Computed values

| Formula | Space group | Case | Method | Remark | Result | measured |
|---|---|---|---|---|---|---|
| CDA (CsH2AsO4) | Fdd2 | - | SevenNet-l3i5 (machine-learned potential) | - | ΔHf -1.4 eV/atom | - |
| Zr4CoPt(100) surface | I422 | 9.7 Å thin film | DFT (LDA) | - | work function Φ 2.5 eV | - |
| MgAuBiTe3 | P21/m | - | optB86b-vdW | - | theoretical band gap Eg 0.0 eV | - |
| Ag2Au7Cu | Pm | - | HISS | - | density of states within about 0.4 eV of the Fermi energy 0.201 states/eV per atom | - |
| Y9Al3N2 | P-3m1 | neutral Al vacancy (V_Al) (site 2 of 2), 28-atom simulation cell | DFT-r2SCAN | - | density of states within about 0.4 eV of the Fermi energy 0.759 states/eV per atom | - |
| WMo3Se8 | Imm2 | neutral Se vacancy (V_Se) (site 3 of 4), relative to the pure elements, supercell of 24 atoms | MACE-MPA-0 (machine-learned potential) | doubtful: it includes the strain energy of another functional's geometry | ΔEf 2.4 eV | - |
| MnFeNiGa | F-43m | - | DFT-PBEsol | - | net magnetic moment μ 1.0 μ_B/atom | saturation moment per atom 0.8625 μB (5 K, SQUID magnetometry) |
| germanium (Ge) | P-3m1 | substitutional Rh atom (Rh_Ge), 1 in every 36 substituted | DFT-HSE06 | doubtful: the k-mesh, or the interpolation on it, may be too coarse | total spin moment per cell 1 μ_B; maximum spin magnetic moment on a single atom 0.034 μ_B | - |
| Cu2Al3 | P-3m1 | Ir substituting for Cu, 1 in 12 | r2SCAN+SOC | - | density of states within about 0.4 eV of the Fermi energy 0.243 states/eV per atom | - |
| Hf2TiGeO8 | P2/m | neutral O vacancy (V_O) (next to 1 Hf and 2 Ti), 24-atom simulation cell | DFT-r2SCAN | - | total spin moment per cell 2 μ_B; maximum spin magnetic moment on a single atom 0.483 μ_B | - |
| Ti3MoGa2 | P4/mmm | - | DFT-r2SCAN | - | density of states within about 0.2 eV of the Fermi energy 0.533 states/eV per atom | - |
| Cd5S2Te3 | Imm2 | neutral Cd vacancy (V_Cd) (next to 4 Te), relative to the pure elements, supercell of 30 atoms | DFT-r2SCAN | - | ΔEf 2.8 eV | - |